Simulation summary

| crystal | symmetry | case | method | remark | result | observed |
|---|---|---|---|---|---|---|
| EuBrI | Pnma | - | HSE06 | - | computed widest gap near the Fermi level 2.911 eV; computed gap between filled and empty levels 2.911 eV; largest spin moment on one atom 6.966 μB | - |
| LiCuGa2Se4 | I-42m | - | PBEsol | - | computed widest gap near the Fermi level 0.514 eV; computed gap between filled and empty levels 0.514 eV | - |
| alpha-manganese molybdate | - | - | HSE06 | not the ground state | computed widest gap near the Fermi level 3.075 eV; computed gap between filled and empty levels 3.075 eV; largest spin moment on one atom 4.555 μB | - |
| PbSnSSe | Pm | neutral Pb-on-Sn antisite (next to 3 Se), 32-atom cell | rVV10 | - | computed widest gap near the Fermi level 0.601 eV; computed gap between filled and empty levels 0.601 eV | - |
| ThTa2O7 | C2/m | N substituting for O (site 1 of 7), 1 in 28 | HSE06 | - | computed widest gap near the Fermi level 2.668 eV; computed gap between filled and empty levels 2.668 eV; net spin moment of the cell 1 μB; largest spin moment on one atom 0.677 μB | - |
| HfGe2Si3N8 | R-3m | neutral antisite Si on the Ge sublattice (Si_Ge), 28 atoms per supercell | B3LYP | - | computed widest gap near the Fermi level 2.957 eV; computed gap between filled and empty levels 2.957 eV | - |
| RbMg4Sb3 | R-3m | - | HSE06 | - | computed widest gap near the Fermi level 1.190 eV; computed gap between filled and empty levels 1.190 eV | - |
| skippenite (Bi2Se2Te) | R-3m | Cl-on-Se substitution (Cl_Se), site fraction 1/14 | HSE06+D3(BJ) | doubtful: the k-mesh, or the interpolation on it, may be too coarse | computed widest gap near the Fermi level 1.136 eV | undoped Bi2Se2Te (alloy, R-3m): band gap = 0.25 eV (ARPES at 10-80 K) |
| CuInCl4 | I-4 | - | DD-r2SCANH | doubtful | computed widest gap near the Fermi level 4.063 eV | - |
| Cs2InCl5 | I4mm | - | HSE06 | - | computed widest gap near the Fermi level 4.965 eV; computed gap between filled and empty levels 4.965 eV | - |
| Ba2MgMoO6 | Fm-3m | Na substituting for Mg, 1 in 4 | PBEsol | - | computed widest gap near the Fermi level 2.204 eV; computed gap between filled and empty levels 0.000 eV | undoped Ba2MgMoO6 (Fm-3m): band gap = 2.7 eV (powder, diffuse reflectance) |
| SrGa2B2O7 | Cmcm | - | HSE06 | - | computed widest gap near the Fermi level 5.973 eV; computed gap between filled and empty levels 5.973 eV | - |
| RbPt2S3 | R-3m | Co-on-Pt substitution (Co_Pt) (6-fold site), site fraction 1/8 | PBEsol | - | computed widest gap near the Fermi level 1.010 eV; computed gap between filled and empty levels 0.000 eV | - |
| Tl6SI4 | P4/mnc | Cl substituting for I, 1 in 16 | CAM-B3LYP | - | computed widest gap near the Fermi level 4.763 eV; computed gap between filled and empty levels 4.763 eV | undoped Tl6SI4 (P4/mnc): band gap = 2.04 eV (direct) |
| ordered Sn0.5Ge0.5Se0.125Te0.875 | P1 | - | LDA | - | computed widest gap near the Fermi level 0.349 eV; computed gap between filled and empty levels 0.349 eV | - |
| Rb2MnSe2 | Ibam | Na-on-Rb substitution (Na_Rb), site fraction 1/12 | DD-r2SCANH | not the ground state | computed widest gap near the Fermi level 3.258 eV; computed gap between filled and empty levels 3.258 eV; net spin moment of the cell 30 μB; largest spin moment on one atom 4.521 μB | - |
| magnesium oxide (MgO) | Fm-3m | Te-on-Mg substitution (Te_Mg), site fraction 1/27 | r2SCAN | doubtful | computed widest gap near the Fermi level 2.134 eV | undoped MgO (Fm-3m): band gap = 7.83 eV |
| AgHg2BS4 | Pmn21 | Cl substituting for S (site 3 of 3), 1 in 16 | HSE06 | - | computed widest gap near the Fermi level 1.552 eV; computed gap between filled and empty levels 0.000 eV | - |
| chalcopyrite cadmium silicon arsenide | - | Sr-on-Cd substitution (Sr_Cd), site fraction 1/8 | HSEsol | - | computed widest gap near the Fermi level 1.280 eV; computed gap between filled and empty levels 1.280 eV | undoped CdSiAs2 (I-42d): band gap = 1.55 eV |
| SrHgAs2O7 | P-1 | N substituting for O (site 4 of 7), 1 in 28 | HISS | - | computed widest gap near the Fermi level 3.832 eV; computed gap between filled and empty levels 3.832 eV; net spin moment of the cell 1 μB; largest spin moment on one atom 0.641 μB | - |
| Na2CdSnO4 | P2/m | N-on-O substitution (N_O) (next to 1 Cd, 3 Na and 2 Sn), site fraction 1/16 | DD-r2SCANH | - | computed widest gap near the Fermi level 3.578 eV; computed gap between filled and empty levels 3.578 eV; net spin moment of the cell 1 μB; largest spin moment on one atom 0.734 μB | - |
| LiCdBO3 | P-6 | Ga substituting for Cd, 1 in 6 | PBEsol | - | computed widest gap near the Fermi level 1.992 eV; computed gap between filled and empty levels 0.000 eV | - |
| tristrontium aluminate (Sr3Al2O6) | I4/mmm | - | r2SCAN | - | computed widest gap near the Fermi level 2.640 eV; computed gap between filled and empty levels 2.640 eV | Sr3Al2O6 (Pa-3): band gap = 6.3 eV |
| BaYCuTe3 | Cmcm | Zn-on-Cu substitution (Zn_Cu), 25% Zn doping | HSE06 | - | computed widest gap near the Fermi level 1.211 eV; computed gap between filled and empty levels 0.000 eV | - |
| wolframite-type scandium tantalate | - | As-on-Sc substitution (As_Sc), site fraction 1/4 | HSE06 | - | computed widest gap near the Fermi level 4.060 eV; computed gap between filled and empty levels 4.060 eV | - |
| rock-salt cadmium selenide | - | Ru-on-Cd substitution (Ru_Cd), 3.7% Ru doping | HSE06 | doubtful | computed widest gap near the Fermi level 0.368 eV; computed gap between filled and empty levels 0.368 eV | undoped CdSe (phase not stated): band gap = 1.7 eV (bulk macrocrystals) |
| ZnTa2O6 | P42/mnm | Ca substituting for Ta, 1 in 8 | M06 | doubtful: the run may have ended in a false, metastable or unconverged electronic or spin state | computed widest gap near the Fermi level 3.924 eV; net spin moment of the cell 1 μB; largest spin moment on one atom 0.336 μB | undoped ZnTa2O6 (Pbcn): band gap = 4.36 eV |
| Ba2InSbO6 | Fm-3m | Ga-on-In substitution (Ga_In), site fraction 1/4 | r2SCANh | - | computed widest gap near the Fermi level 2.247 eV; computed gap between filled and empty levels 2.247 eV | - |
| SnPt2S2Se4 | C2/m | neutral antisite Pt on the S sublattice (Pt_S), 27 atoms per supercell | HSE06 | - | computed widest gap near the Fermi level 1.276 eV; computed gap between filled and empty levels 1.276 eV | - |
| GeSi5 | P-6m2 | neutral Si vacancy (V_Si) (site 5 of 5), 48 atoms per supercell | HSE06 | doubtful: the cell, or its vacuum, may be too small for this result | computed widest gap near the Fermi level 0.754 eV; computed gap between filled and empty levels 0.754 eV | - |
| Na2TlAs | P21/m | neutral Na interstitial, 32-atom cell | HSE06 | doubtful: the cells may differ in a second way, such as a distortion that only some of them made, so their differences needn't come from the stated change | computed widest gap near the Fermi level 0.474 eV | - |
| silver hydrogen phosphate (Ag2HPO4) | P3112 | Hg-on-Ag substitution (Hg_Ag) (5-fold site), site fraction 1/6 | r2SCAN | - | computed widest gap near the Fermi level 1.752 eV; computed gap between filled and empty levels 0.000 eV | - |